compound	symmetry	system	functional	remark	result	lab value
Rb2S3	Cmc21	-	DFT (PBEsol)	-	volume 29 Å³ per atom	volume = 30.28 Å³/atom (diffraction)
Nb$_{2}$Mo$_{2}$S$_{3}$Se$_{2}$Te$_{3}$	Pm	-	SCAN	-	density of states within about 0.4 eV of the Fermi level 0.395 states/eV per atom	-
1T-HfS2	P-3m1	sheet, 3 layers	PBE+D3(BJ)	-	cleavage energy 0.4 J/m²	-
ScTaO$_{4}$	Cmmm	-	PBE0	-	calculated smallest direct gap 4.974 eV	-
SnGeS$_{2}$Se$_{2}$	P2/m	-	PBE+D3(BJ)	without LO-TO splitting	highest zone-center phonon 326 cm⁻¹	-
ScIn$_{3}$O$_{6}$	R3	point defect Sc$_{i}^{0}$, pure-element reservoirs, 30-atom supercell	DFT-LDA	doubtful: it includes the strain energy of another functional's geometry	formation energy -1.5 eV	-
WMoO6	Pm	-	rVV10	-	lattice constant a 3.876 Å; lattice constant b 3.746 Å; lattice constant c 7.289 Å	-
YV6Sn6	P6/mmm	-	DFT (PBE)	-	formation energy -0.2 eV per atom	-
tetragonal γ-LiAlO$_{2}$	-	(001) surface, film thickness 6.3 Å	HSE06@PBE	-	electron affinity 2.2 eV	-
Y$_{2}$Ni$_{2}$SiTe	R3m	(11$\bar{2}$0) surface, film thickness 6.4 Å	DFT-LDA	-	work function 3.7 eV	-
ZnSnAsP	Cc	-	PET-MAD-S 1.6+D3(BJ) (machine-learned potential)	-	volume 24 Å³ per atom	-
ordered MoS$_{0.5}$Se$_{1.5}$	P2$_{1}$/m	2D slab, 2L	HSE06@PBE	-	calculated band gap 1.7 eV	-